Simulation summary

Cs4K2SbP (P-6m2), +2% uniaxial strain along [0001]; SCAN0; calculated bandgap 1.39 eV
tetragonal strontium stannate (I4/mcm, #140), 6 GPa; HSE06; calculated bandgap 3.96 eV; vs expt.: SrSnO3 (Pnma) at ambient pressure: band gap 4.1 eV
Al₃Ga₃S₆TeSe₂ (Cm, #8), (001) in-plane biaxial strain of +1%; r²SCAN+rVV10; calculated bandgap 1.03 eV
C10H14O4Pt (P-1), at 2 GPa; r²SCAN+D3(BJ)-ATM+SOC; calculated bandgap 2.38 eV
Ba3GeO5 (P-43m); MS2; calculated bandgap 2.64 eV
In₂Ga₃P₄Sb (R3m, #160), uniaxial [112̄0] strain of -4.5%; r²SCAN+rVV10; calculated bandgap 0.00 eV
Sn2Cd3Se2Te3 (R-3m), on the lattice of Sn2Ge3Se2Te3; HSE06; calculated bandgap 0.00 eV
Ag₄Zn₂SnSiO₈ (P1, #1); evGW0@r²SCAN; calculated bandgap 1.66 eV
Zr4Ti2MoBi (Amm2); vdW-DF; calculated bandgap 0.00 eV
Ba2PH (P4/nmm); HSE06; calculated bandgap 1.34 eV
Sc₃Rh₂Pt (P4/mmm, #123), (001) in-plane biaxial strain of -1%; HSE06; calculated bandgap 0.00 eV
Cd3Zn3Se5Te (P3m1); HSE06; calculated bandgap 1.35 eV
manganese monoboride (Cmcm, #63), (010) in-plane biaxial strain of -0.8%; HISS; calculated bandgap 0.00 eV; vs expt.: unstrained MnB (Pnma): band gap 0 eV (a metal, no gap)
Ag₂ZnCl₄ (Fmm2, #42); CAM-B3LYP; calculated bandgap 6.76 eV
Ag₂CaCl₄ (C2/m, #12); GFN1-xTB (tight binding) (remark: doubtful: it relaxed to a cell whose proportions differ from the given one's by over 8%); calculated bandgap 2.75 eV
Si2H8N2 (P21/c), at 2 GPa; evGW0@r²SCAN; calculated bandgap 5.19 eV
HgZn₂SeTe₂ (C222, #21); r2SCAN; calculated bandgap 0.00 eV
Rb₂GeClBr₅ (I4mm, #107), (001) in-plane biaxial strain of +1.6%; DSH; calculated bandgap 3.70 eV
CsRbH₂Cl₄ (I422, #97), 0.5 GPa; LDA; calculated bandgap 5.03 eV
Mg3HgTeSe3 (R3m); mBEEF; calculated bandgap 1.64 eV
Sr₅Bi₂OTe (P4/mmm, #123); HSE06; calculated bandgap 1.40 eV
BaSnTi₂O₆ (Cm, #8); r2SCAN; calculated bandgap 1.98 eV
Sr₂MnNbO₆ (I4/m, #87); HSE06; calculated bandgap 1.96 eV
MgTiCl₆ (R3̄, #148); HSE06; calculated bandgap 3.21 eV